## AlPb2TaO6 in Fm-3m, on the lattice of ScPb2TaO6
rSCAN results
CBM effective mass: 0.30 m₀

## chalcopyrite silver gallium selenide
PBEsol results
average volume per atom: 24 Å³ per atom
observed: volume = 24.42 Å³/atom (diffraction)

## Ba3SrZr2Sn2O12 in I4mm
PBEsol results
E_form: -2.8 eV/atom

## cubic silver sulfide (Ag2S) in No. 224
r2SCAN results
E_form: -0.1 eV/atom
observed: Ag2S (alpha orthorhombic, P21/c): formation enthalpy = -32.59 kJ/mol, or -0.1126 eV/atom

## tetragonal MgAg2GeTe4 in No. 82, -0.8% biaxial strain in the (001) plane
PBEsol results
energy difference ΔE with respect to the unstrained lattice: 0.543 meV per atom
mean in-plane normal stress in the tension-positive convention: -0.334 GPa

## orthorhombic FeMnPdNi in No. 47, +1% uniaxial strain along [010]
PET-OMat-S (machine-learned potential) results
average volume per atom: 13 Å³ per atom

## VO2(B) in C2/m
PBEsol results
E_form: -2.5 eV/atom
observed: V2O4 (P21/c): formation enthalpy = -344 kcal/mol, or -2.49 eV/atom (298 K)

## FePtNi in P3m1
PW91 results
magnetic moment per atom: 1.2 Bohr magnetons per atom

## GeSe, sheet, +3% uniaxial strain along a shortest lattice vector
HSE06 results
remark: doubtful: the k-points may have missed a band edge, or a crossing of bands
conduction band minimum below the vacuum level: 3.3 eV

## monoclinic Li2FeSe3 in No. 12
PBE+U results
DOS within ~0.4 eV of EF: 0.318 states/eV per atom
DOS spin polarization near EF: 84.11 %
maximum atom-resolved spin moment: 3.556 μ_B

## Al2SeS, sheet
r2SCAN results
E_form: -0.9 eV/atom

## orthorhombic PtFeCoNi in No. 25, on the lattice of MnFeCoNi
PBEsol results
magnetic moment per atom: 1.2 Bohr magnetons per atom
observed: unstrained PtFeCoNi (alloy, Fm-3m): saturation moment per atom = 1.452 μB (50 K, isothermal magnetization)

## monoclinic MgZn3S2Se2 in No. 8, on the lattice of MgCd3S2Se2
PBEsol results
⟨dNN⟩: 2.523 angstrom
average Zn-site bond length (4 nearest neighbors): 2.540 angstrom

## monoclinic CuGaW2O8 in No. 3
MACE-MPA-0 (machine-learned potential) results
average volume per atom: 11 Å³ per atom

## tetragonal La3Ti2N3O4 in No. 119, -1.5% biaxial strain in the (001) plane
PBE results
average volume per atom: 13 Å³ per atom

## Fe2Pt3Ni in P2/m, +4.5% shear strain between [001] and [010]
MACE-MPA-0 (machine-learned potential) results
energy difference ΔE with respect to the unstrained lattice: 6.978 meV per atom
shear stress: 3.575 GPa

## rhombohedral Zn2SSe in No. 166
PBE results
DOS within ~0.2 eV of EF: 0.195 states/eV per atom

## beta-Zr2N2S
PET-MAD-S 1.6 (machine-learned potential) results
average volume per atom: 15 Å³ per atom
observed: volume = 14.47 Å³/atom (diffraction)

## tetragonal W3MoO12 in No. 99, at 16 GPa
PBE results
remark: doubtful
CBM effective mass: 0.22 m₀

## HgZn3S4 in Cm
mBJ results
CBM effective mass: 0.26 m₀

## tetragonal Mg6Zn2BN in No. 123
PET-OMat-S (machine-learned potential) results
E_form: 0.0 eV/atom

## TiPdSi2 in Pmc21, +2% biaxial strain in the (010) plane
r2SCAN results
DOS within ~0.4 eV of EF: 0.523 states/eV per atom

## hexagonal close-packed lutetium
r2SCAN results
average volume per atom: 29 Å³ per atom
observed: volume = 29.69 Å³/atom (diffraction)

## tetragonal Mn3Ru3In2C2 in No. 99
PBEsol results
mass per unit volume: 9.414 g/cc
⟨dNN⟩: 2.131 angstrom
a: 4.018 angstrom
lattice parameter c: 7.886 angstrom

## monoclinic CaCH2O3Cl in No. 12, -1.5% biaxial strain in the (001) plane, other dimensions held
r2SCAN results
energy difference ΔE with respect to the unstrained lattice: 3.620 meV per atom
mean in-plane normal stress in the tension-positive convention: -2.877 GPa

## monoclinic lithium magnesium germanate (Li2MgGeO4) in No. 12
rigid-ion Morse (force field) results
average volume per atom: 9 Å³ per atom

## trigonal magnesium antimonide (Mg3Sb2) in No. 164
MS2 results
average volume per atom: 26 Å³ per atom
observed: volume = 26.18 Å³/atom (diffraction)

## theta-tantalum nitride, +0.5% biaxial strain in the (0001) plane
PBEsol results
DOS within ~0.2 eV of EF: 0.036 states/eV per atom
energy difference ΔE with respect to the unstrained lattice: 1.364 meV per atom
mean in-plane normal stress in the tension-positive convention: 4.073 GPa

## Au3Cu in Pm-3m, +2% uniaxial strain along [001], other dimensions held
r2SCAN results
lowest zone-center optical phonon frequency (negative if imaginary): 72.58 cm-1

## cubic PbRuO3 in No. 221
PBEsol results
DOS within ~0.2 eV of EF: 0.624 states/eV per atom
DOS spin polarization near EF: -1.49 %
maximum atom-resolved spin moment: 0.674 μ_B

## cubic CoNi3Cu8 in No. 221
PBE results
DOS within ~0.4 eV of EF: 0.877 states/eV per atom
DOS spin polarization near EF: -24.76 %
maximum atom-resolved spin moment: 1.628 μ_B

## rhombohedral Zr5Al2C3 in No. 166, -0.8% uniaxial strain along [0001]
PBE results
DOS within ~0.2 eV of EF: 0.277 states/eV per atom